Task: estimate the PBEsol result for NbHfB2 [R-3m, #166].
Answer: compression modulus 212 GPa

Q: What does CHGNet 0.3.0 (machine-learned potential) give for AlAs (aluminum arsenide) (+0.75% isotropic strain within the (110) plane)?
A: The lowest optical phonon frequency at Γ (imaginary shown as negative) is 189.9 cm⁻¹.

Task: estimate the PBEsol result for anatase (titanium dioxide).
Answer: lattice constant a 3.773 Å, c lattice constant 9.565 Å, crystal density 3.896 g cm⁻³, mean NN distance 1.930 Å, smallest first-neighbour distance of oxygen 1.930 Å and distance from O to its farthest first-shell neighbor 1.985 Å
Measurements on it find a = 3.76, c = 9.45 Å (C5 (anatase) type) and a density of 3.9 g/cm³ (anatase, specific gravity).

Task: estimate the r2SCAN result for alpha-copper gallium oxide.
Answer: computed minimum direct energy gap 2.138 eV
In experiments on CuGaO2 (Pna21), the band gap is 1.47 eV (powder, diffuse reflectance absorption edge).

Q: What does HSE06@PBE give for GaP (gallium phosphide) (using the AlP cell parameters)?
A: The computed band gap is 2.3 eV.
Measurements on GaP (F-43m) find a band gap of 2.24 eV (p-type).

Task: estimate the PBE+SOC result for Mo2Ti [P-3m1, #164].
Answer: near-Fermi-level density of states (DOS, window half-width ≈ 0.2 eV) 1.029 states/eV per atom and mean Fermi velocity ⟨v_F⟩ 3.964 10⁵ m/s

Q: What does PBEsol give for rock-salt BaSe [Fm-3m] (+1% biaxial strain in the (001) plane)?
A: The computed band gap is 1.8 eV.
Measurements on unstrained BaSe (NaCl type, Fm-3m) find a band gap of 3.42 eV (single crystal, 2 K, indirect, X conduction band to Γ valence band).

Task: estimate the HSE06 result for zinc-blende CdTe [F-43m].
Answer: computed minimum direct energy gap 1.603 eV
In experiments on it, the band gap is 1.47 eV (zinc blende, 298 K).

Q: What does PET-OMAD-S (machine-learned potential) give for rock-salt LiCl [Fm-3m]?
A: The average volume per atom is 16 Å3/atom.
Experimentally, LiCl (Fm-3m) has a volume of 17.00 Å³/atom (diffraction).

Task: estimate the LDA result for BPSe4 [I-4, #82].
Answer: elastic stiffness constant C13 34.09 GPa, elastic stiffness constant C33 55.89 GPa, elastic stiffness constant C44 38.07 GPa, Voigt-Reuss-Hill Poisson ratio ν_VRH 0.246, polycrystalline longitudinal elastic wave velocity v_l 3.695 km s⁻¹ and transverse elastic wave velocity in the polycrystal 2.146 km s⁻¹

Q: What does r2SCAN give for AlAg [P4/mmm]?
A: The average volume per atom is 16 Å3/atom.
In the lab, AlAg (R-3m) shows a volume of 17.18 Å³/atom (diffraction).

Q: What does PBEsol give for PbCaLi2O4 [I-42m, #121]?
A: The heat of formation is -1.9 eV atom⁻¹.

Task: estimate the PBEsol result for γ''-Ni3Nb.
Answer: lattice constant a 3.589 Å, c lattice constant 7.389 Å, crystal density 9.383 g cm⁻³ and mean NN distance 2.538 Å
Measurements on it find a = 3.62, c = 7.41 Å (D022).

Q: What does PBEsol give for Re3Ta2 [R-3m, #166]?
A: The bulk resistivity × MFP, basal plane is 8.136 10⁻¹⁶ Ω m², the c-axis resistivity–mean free path product is 9.028 10⁻¹⁶ Ω m², the Voigt-Reuss-Hill Poisson ratio ν_VRH is 0.293, the polycrystalline longitudinal elastic wave velocity v_l is 5.148 km s⁻¹, the transverse elastic wave velocity in the polycrystal is 2.787 km s⁻¹ and the Θ_D (elastic) is 370.0 K.

Q: What does r2SCAN give for alpha-calcium (at 2 GPa)?
A: The mean free path of electrons at 300 K is 18.17 nm.

Q: What does PBEsol give for Pd [Fm-3m] (at 2 GPa)?
A: The electron-phonon mass enhancement parameter λ is 0.337 and the mean free path of electrons at 300 K is 7.802 nm.

Task: estimate the PBE result for half-Heusler PtHfGe [F-43m, #216] (+2.4% strain along the [001] axis, no transverse cell relaxation).
Answer: hole effective mass (harmonic mean over directions) 0.298 mₑ

Q: What does PET-OMAD-S (machine-learned potential) give for L12 Zn3Ti?
A: The compression modulus is 92 GPa.

Q: What does TPSS give for CaSr3O4 [Pm-3m, #221]?
A: The average volume per atom is 17 Å3/atom.

Q: What does PET-OMat-S (machine-learned potential) give for calcite-type GaBO3 [R-3c]?
A: The average volume per atom is 9 Å3/atom.
When it is measured, the volume is 8.53 Å³/atom (100 K, diffraction).

Task: estimate the HSE06 result for AlInSb2 [P-4m2, #115] ((001) plane strained biaxially by -2.25%, remaining dimensions unchanged).
Answer: computed minimum direct energy gap 1.610 eV

Task: estimate the PBEsol result for alpha-titanium (remark: doubtful).
Answer: electrical resistivity at 300 K 52 μΩ·cm
As measured, it has a resistivity of 41.7 μΩ cm (298 K).

Q: What does r2SCAN give for cubic perovskite cesium cadmium fluoride?
A: The CBM effective mass is 0.42 mₑ.

Q: What does PBEsol give for Ruddlesden-Popper barium orthostannate (at 1.5 GPa)?
A: The hole effective mass (harmonic mean over directions) is 1.620 mₑ.

Task: estimate the r2SCAN result for rock salt zirconium carbide [Fm-3m, #225].
Answer: near-Fermi-level density of states (DOS, window half-width ≈ 0.2 eV) 0.134 states/eV per atom, direction-averaged ω_p 3.220 eV and direction-averaged ρλ 32.36 10⁻¹⁶ Ω m²

Task: estimate the PBE+D3(BJ) result for CdCl2 (cadmium chloride) [R-3m, #166] (+2.4% uniaxial strain parallel to [11-20]).
Answer: lowest optical phonon frequency at Γ (imaginary shown as negative) 124.1 cm⁻¹, lattice thermal conductivity at 300 K, averaged over x, y and z 2.097 W/(m K), κ_L (⊥ c, 300 K) 2.726 W/(m K), c-axis lattice thermal conductivity at 300 K 0.839 W/(m K) and average lattice thermal conductivity of the isotopically pure crystal at 300 K 2.110 W/(m K)

Task: estimate the PBEsol result for BN [F-43m] (-1.5% biaxial strain in the (001) plane).
Answer: strain energy E_s 7.566 meV per atom and average of the two in-plane principal stresses (tension taken as positive) -14.10 GPa

Q: What does PET-OMAD-S (machine-learned potential) give for AlBaGeH [P3m1, #156]?
A: The elastic stiffness constant C44 is 39.55 GPa, the Voigt-Reuss-Hill Poisson ratio ν_VRH is 0.198, the polycrystalline longitudinal elastic wave velocity v_l is 4.452 km s⁻¹, the transverse elastic wave velocity in the polycrystal is 2.733 km s⁻¹ and the Θ_D (elastic) is 326.8 K.

Q: What does PBE+rVV10L give for VMoSi [F-43m] (on the lattice of VCoSi)?
A: The net magnetic moment μ is 0.3 Bohr magnetons per atom.

Task: estimate the PBEsol result for smithsonite (zinc carbonate) [R-3c, #167] (at 2.5 GPa).
Answer: isotropic shear modulus μ (Hill approximation) 58.62 GPa, Hill Young's modulus E_H 154.8 GPa, elastic stiffness constant C11 278.0 GPa, elastic stiffness constant C12 127.1 GPa and elastic stiffness constant C13 93.56 GPa

Task: estimate the PBE result for hexagonal zinc sulfide (from an initial WZ structure).
Answer: computed minimum direct energy gap 2.083 eV
Measurements on ZnS (P63mc) find a band gap of 3.91 eV (2H, 2 K, gap at Gamma).

Task: estimate the PBEsol result for Al3P2Sb [I-4m2, #119] (+0.8% isotropic strain within the (001) plane) (remark: doubtful).
Answer: hole effective mass (harmonic mean over directions) 0.271 mₑ